Crystal  Space group  Case  Functional  Remark  Result  observed
violarite (FeNi2S4)  Fd-3m  -  GGA-PBE  -  volume per atom 14.9 Å³ per atom  volume = 15.14 Å³/atom (diffraction)
RuCoAl2(001) surface  P2_1, no. 4  4.7 Å thin film  RPBE  doubtful: it includes the strain energy of another functional's geometry  E_surf 1.78 J/m²  -
Lu3GaO6  R-3, no. 148  V_O[0] (site 1 of 2), supercell size: 40 atoms, reference: pure elements  r²SCAN+rVV10  -  energy of formation 6.39 eV  -
NaCl-type CsI  -  -  GGA-PBE  -  volume per atom 60.7 Å³ per atom  CsI (Pm-3m): volume = 47.62 Å³/atom (diffraction)
rhombohedral GeTe  -  V_Ge[0], Te-rich chemical potentials, 32 atoms per supercell, biaxial ε_∥ = +1% in (0001)  GGA-PBE  doubtful: it includes the strain energy of another functional's geometry  energy of formation 0.31 eV  -
Ti2HfCN2  Imm2  (010) surface, 8.7 Å film  optB88-vdW  doubtful: it includes the strain energy of another functional's geometry  E_surf 1.72 J/m²  -
GeSi3C  Cm  (010) surface, 5.3 Å film  GGA-PBEsol  -  average nearest-neighbor distance 2.026 angstrom; film thickness (nucleus to nucleus) 4.488 angstrom; shortest nearest-neighbor distance 1.802 angstrom  -
cubic SrTiO3  -  -  revPBE  -  volume per atom 12.5 Å³ per atom  volume = 11.91 Å³/atom (diffraction)
2H-PbI2  -  two-dimensional crystal, 1-layer-thick film  PBE+D3(BJ)  -  conduction-band effective mass 0.27 m0  -
NbSn3S6Se2  P-3m1, no. 164  I_Se, 1 in every 6 substituted  PBE+D3(BJ)  -  substitution energy 0.01 eV  -
InGa2P2As  I-4m2, no. 119  Te_As, 1 in every 5 substituted  LDA  doubtful: it includes the strain energy of another functional's geometry  substitution energy 1.03 eV  -
ilmenite-type MnNiO3  -  V_Mn[0], 40-atom supercell  r²SCAN  -  average outward relaxation of the first-neighbor shell around the defect 0.165 angstrom; maximum change in position of a host atom 0.303 angstrom  -